Calculated properties

Zr6GaSi (P-6m2) was studied in r²SCAN, where its theoretical band gap equals 0.00 eV.
Within HSE, Mg<sub>2</sub>NF (I4<sub>1</sub>/amd) (pressure: 5 GPa) is found to have a theoretical band gap of 3.78 eV.
Rb<sub>2</sub>PbGeBr<sub>6</sub> (R-3) (pressure: 3 GPa) was studied in TASK, where its theoretical band gap equals 2.05 eV.
Within HSE, MgHfNiPd (Cmm2) is found to have a theoretical band gap of 0.00 eV.
VF<sub>2</sub>Cl<sub>2</sub> (P2/c) (pressure: 6 GPa) was studied in HISS, where its theoretical band gap equals 2.52 eV.
Within HSE, GaB<sub>3</sub>N<sub>4</sub> (Cm) is found to have a theoretical band gap of 5.60 eV.
Sc<sub>2</sub>Ti<sub>3</sub>Ir (R-3m) was studied in HSE, where its theoretical band gap equals 0.00 eV.
AuAl (Pm-3m) (fixed PdAl cell) was studied in MS2, where its theoretical band gap equals 0.00 eV. Experimentally, unstrained AuAl (monoclinic B31, P21/m) has a band gap of 0 eV (metallic, no gap).
Zn3AsCl2I (Pm) was studied in HSE, where its theoretical band gap equals 2.26 eV.
Ag<sub>2</sub>Au (I4/mmm) was studied in HSEsol+SOC, where its theoretical band gap equals 0.00 eV.
Within evGW0@PBEsol, HfZr3N4Se2 (Cm) is found to have a theoretical band gap of 1.09 eV.
Within HSE, HgCdC<sub>4</sub>N<sub>4</sub>S<sub>4</sub> (I-4) (+3% [100] uniaxial strain, lateral dimensions fixed) is found to have a theoretical band gap of 3.57 eV. In experiments on unstrained HgCdC4N4S4 (I-4), the band gap is 3.27 eV.
Within r²SCAN, Li<sub>2</sub>RaGeSe<sub>4</sub> (I-42m) is found to have a theoretical band gap of 1.88 eV.
LaLu<sub>3</sub>N<sub>2</sub>Se<sub>2</sub>F<sub>2</sub> (Cm) (biaxially strained by +1% in the (010) plane) was studied in HSE, where its theoretical band gap equals 2.38 eV.
CsH<sub>2</sub>As (C2) was studied in r2SCAN+D3(BJ), where its theoretical band gap equals 1.67 eV.
Mg4ZnO5 (I4/m) (+1.5% biaxial strain in the (100) plane) was studied in LDA (VWN), where its theoretical band gap equals 3.23 eV.
Within evGW0@r2SCAN, RbTlPdF<sub>3</sub>Br (Pm) is found to have a theoretical band gap of 4.64 eV.
MgLaAg2Zn2 (P-3m1) was studied in rev-vdW-DF2, where its theoretical band gap equals 0.00 eV.
Hg<sub>2</sub>Mg<sub>3</sub>S<sub>3</sub>Te<sub>2</sub> (R3m) was studied in HISS, where its theoretical band gap equals 0.66 eV.
Within LDA+U, AgCuGa<sub>2</sub>O<sub>4</sub> (P-6m2) (biaxially strained by -3.6% in the (0001) plane) is found to have a theoretical band gap of 1.29 eV.
SrZnAg (P-6m2) (fixed SrAuAg cell) was studied in DFT-LDA, where its theoretical band gap equals 0.00 eV.
Sc2AlGaN4 (C2/m) was studied in DD-r2SCANH, where its theoretical band gap equals 2.47 eV.
Li<sub>3</sub>N (Pm-3m) (+2% [001] uniaxial strain, lateral dimensions fixed) was studied in DD-r2SCANH, where its theoretical band gap equals 2.21 eV. In the lab, unstrained Li3N (P6/mmm) shows a band gap of 2.2 eV (300 K).
rhombohedral Al<sub>4</sub>C<sub>3</sub> (R-3m) was studied in GW (G0W0@HSE06), where its theoretical band gap equals 2.26 eV. When it is measured, the band gap is 2.0 eV (approximate value).
Within HSE, Y<sub>6</sub>Zn<sub>4</sub>GaSn (C2/m) is found to have a theoretical band gap of 0.00 eV.
Within RS-DDH, BaMgHfSe<sub>4</sub> (P4/nbm) is found to have a theoretical band gap of 4.09 eV.
Within BLYP, Cu<sub>6</sub>BSn<sub>2</sub> (Fm-3m) is found to have a theoretical band gap of 0.00 eV.
Within BEEF-vdW, Rb<sub>2</sub>ZnGeSe<sub>4</sub> (I-42m) is found to have a theoretical band gap of 1.76 eV.
Within r²SCAN, AgNbWAl<sub>9</sub> (Fmm2) is found to have a theoretical band gap of 0.00 eV.
CaCdHgF<sub>6</sub> (Imm2) (fixed SrCaHgF<sub>6</sub> cell) was studied in HSE, where its theoretical band gap equals 4.42 eV.
MnGaSi (I4/mmm) was studied in SG4, where its theoretical band gap equals 0.00 eV.
Within optB88-vdW, ordered Sn<sub>0.125</sub>Si<sub>0.375</sub>Ge<sub>0.5</sub> (R3m) is found to have a theoretical band gap of 0.00 eV.